Calculated properties

| compound | symmetry | functional | V/N [Å³ per atom] | observed |
|---|---|---|---|---|
| K13Cu15Te14 | P3 | HSE06+D3 | 26.5 | - |
| FrDy2AlO5 | I4/mcm | r2SCAN | 14.0 | - |
| SrCuC | P1 | r2SCAN | 17.9 | - |
| Bi2O3 | Cm | r2SCAN | 15.8 | Bi2O3 (P-421c): volume = 16.88 Å³/atom (diffraction) |
| Bi2CuCoO6 | P-1 | r2SCAN+U+rVV10 | 12.8 | - |
| Ti2VCo3H5 | P4/nmm | r2SCAN | 8.2 | - |
| ordered MnSn0.5Si0.5O3 | I41/acd | r2SCAN+U+rVV10 | 11.4 | - |
| Sr5PtC2S2 | Cm | r2SCAN | 28.2 | - |